## GeBi4Te7 (P-3m1), -0.75% uniaxial strain along [1-100]
HSE06@PBE results
computed smallest direct gap: 0.692 eV
experimental value: unstrained GeBi4Te7 (P-3m1): band gap = 0.21 eV (electrical resistivity)

## sodium nickel oxide Na2NiO2 (P-3m1)
PBEsol results
maximum atom-resolved spin moment: 0.973 μB

## calcium aluminum zirconium oxide CaAl2ZrO6 (R32)
PBEsol results
harmonic mean of the directional hole effective masses: 0.974 m_e

## lanthanum yttrium scandium oxide La2YSc3O9 (P-3m1)
vdW-DF-C09 results
me*: 0.66 m_e

## α-quartz germanium oxide (P3_221)
PBEsol results
relative total energy (Pbcn phase taken as zero): 74.18 meV/atom

## orthorhombic magnesium germanium nitride, +3% biaxial strain in the (100) plane
PET-MAD-S 1.6 (machine-learned potential) results
strain energy Es: 20.05 meV/atom
mean in-plane normal stress in the tension-positive convention: 8.796 GPa

## zirconium tin sulfide ZrSnS4, two-dimensional crystal, -0.5% biaxial strain in its plane
WC results
strain energy Es: 0.632 meV/atom
mean in-plane stress (σxx + σyy)/2 (negative in compression): -0.431 N/m

## platinum cobalt germanide Pt4Co2Ge3 (Amm2), +1% biaxial strain in the (001) plane
LAK results
total magnetic moment per atom: 0.31 μ_B/atom

## ordered Cd0.75Zn0.25Te (P3m1)
rev-vdW-DF2 results
formation enthalpy: -0.49 eV per atom

## NbReS2Se2 (P-6m2), +2% uniaxial strain along [1-100], other dimensions held
LDA results
near-Fermi-level density of states (DOS, window half-width ≈ 0.2 eV): 0.706 states/eV per atom

## C15 ZrV2
PET-OMat-S (machine-learned potential) results
atomic volume: 16.5 A^3/atom
experimental value: volume = 17.09 Å³/atom (diffraction)

## ordered Ga0.2Sc0.8N (R3m)
PET-OMat-S (machine-learned potential) results
formation enthalpy: -1.40 eV per atom